r2SCANh gives Br3INV (space group P-1, no. 2) a theoretical VBM–CBM gap of 1.8 eV.

r2SCAN+D3(BJ) gives tetradymite-type Bi2Se2Te a lowest q = 0 optical phonon frequency ν_opt (minus sign if imaginary) of 41.97 cm^-1.

DFT (PBEsol) predicts that CoCuMo (space group P4/nmm, no. 129) (lattice fixed to that of TiMoCu) has a D(E) averaged from about 0.2 eV below to about 0.2 eV above EF of 0.825 states/eV per atom.

DFT (PBEsol) predicts that zinc-blende PbTe (space group F-43m) has a mean atomic volume of 47 A^3/atom. When PbTe (Fm-3m) is measured, the volume is 33.73 Å³/atom (diffraction).

r2SCAN meta-GGA predicts that H5InK2 (space group P4/mmm, no. 123) has a mean atomic volume of 18 A^3/atom.

r2SCAN meta-GGA predicts that Al3Ru (space group C2/c, no. 15) has a ⟨d⟩ from the Ru site to its 12 NNs of 2.722 Å.

HSE06 hybrid DFT predicts that CuO6Rb2Sc3 (space group C2/m, no. 12) has an average nearest-neighbor distance around Rb (CN = 2) of 2.577 Å.

DFT-LDA predicts that Ag2LaNi3 (space group Cmmm, no. 65) has a D(E) averaged from about 0.2 eV below to about 0.2 eV above EF of 0.636 states/eV per atom.